First-principles data

Crystal & Space group & Functional & Result & measured \\
\hline
SrAuGa2Si & I4mm & PBE & volume 21 Å^3/atom & - \\
Sc2Zr3Sb4 & P63/mcm & r²SCAN & mass density 7.01 g/cc; E$_{coh}$ 4.73 eV/atom; DOS at E$_F$ 0.54 per eV per atom & - \\
TaLiO$_2$F$_2$ & I$\bar{4}$m2, #119 & r2SCAN+rVV10 & mass density 6.02 g/cc; energy relative to the most stable decomposition products 36 meV/atom; E$_{coh}$ 6.14 eV/atom & - \\
Co8FeS8 & Fm-3m & r²SCAN & volume 13 Å^3/atom & - \\
lutetium oxide bromide & P4/nmm, #129 & PBE & enthalpy of formation -2.8 eV/atom & - \\
KLiNi2O4 & Cmcm & PBEsol+DMFT at 600 K, paramagnetic & largest single-axis instantaneous local moment from dynamical mean-field theory 1.35 μ_B; largest dynamically screened local magnetic moment along a single axis in the paramagnetic phase (DMFT) 1.0 μ_B & - \\
Cr$_3$AlN$_4$ & I4/mmm, #139 & r²SCAN & maximum local magnetic moment 2.37 μ_B; magnetisation μ$_{0M}$ 0.00 T; energy by which FM order is favored over the best competing order -224 meV per magnetic atom & - \\
Bi$_8$B$_{27}$O$_{36}$F$_9$ & P1, #1 & r2SCAN+rVV10 & volume 13 Å^3/atom & - \\
PbFeO$_4$B & Pnma, #62 & HSE06 & volume 13 Å^3/atom & volume = 12.43 Å³/atom (diffraction) \\
KFeC$_3$N$_3$ & R3m, #160 & r²SCAN & calculated min. direct gap 2.66 eV & - \\
FeMgSiO$_4$ & Imma, #74 & r2SCAN+U & maximum local magnetic moment 3.47 μ_B; magnetisation μ$_{0M}$ 0.00 T; energy by which FM order is favored over the best competing order -15 meV per magnetic atom & - \\
SnBi$_2$Te$_4$ & R$\bar{3}$m, #166 & r2SCAN+rVV10 & enthalpy of formation -0.3 eV/atom & formation enthalpy = -170.5 kJ/mol, or -0.2524 eV/atom (298 K, EMF) \\